First-principles data

Zr6CN5 [P-3m1, no. 164]
functional: r²SCAN
DOS within ~0.4 eV of E_F: 0.297 states/eV per atom

InGa2AsSb2 [P3m1, no. 156], -1.5% (10-10) biaxial strain
functional: MACE-MPA-0 (machine-learned potential)
softest optical mode frequency at q = 0 (negative if unstable): 35.74 cm⁻¹

CdZn5S6 [P-4m2, no. 115]
functional: GW (G₀W₀@PBEsol)
theoretical band gap: 2.82 eV

SnGeS4 [P2_1, no. 4]
functional: PET-MAD-S 1.6 (machine-learned potential)
formation energy per atom: -0.35 eV per atom

layered perovskite strontium orthotitanate, applied [110]–[001] shear of +2.4%
functional: PET-OMat-S (machine-learned potential)
strain energy E_s: 1.821 meV per atom
shear component of the stress tensor: 1.725 GPa

MgZrIrIn [F-43m, no. 216], -1.5% (001) biaxial strain
functional: r²SCANh
theoretical band gap: 1.25 eV

Zn2Hg2SSe2Te [Pmm2, no. 25]
functional: r²SCAN
average electron effective mass: 0.05 m0

SbO2At [Cmcm, no. 63], +1% (001) biaxial strain
functional: r²SCAN+D3(BJ)
remark: without LO-TO splitting
highest optical phonon frequency at Γ: 694 cm⁻¹

Ga2TaAsO8 [Cmmm, no. 65]
functional: r²SCAN
theoretical minimum direct band gap: 1.822 eV

Ti3HfCu2 [P4/mmm, no. 123]
functional: GGA-PBEsol
Drude plasma energy ħω_p along the c axis: 2.778 eV
ρ × λ (directional average): 12.40 10⁻¹⁶ Ω m²
in-plane ρ_0 × λ (⊥ c): 10.47 10⁻¹⁶ Ω m²
bulk resistivity × MFP, c direction: 19.66 10⁻¹⁶ Ω m²
Hill-averaged Poisson ratio: 0.333
longitudinal wave velocity of the polycrystalline aggregate: 4.945 km/s

chalcopyrite copper aluminum disulfide, +2% [001] uniaxial strain
functional: r²SCAN
V/N: 18.4 A^3/atom
measured: unstrained CuAlS2 (I-42d): volume = 18.57 Å³/atom (diffraction)

CuAl3As2Se2 [P-4m2]
functional: r²SCAN+D3(BJ)-ATM
V/N: 22.0 A^3/atom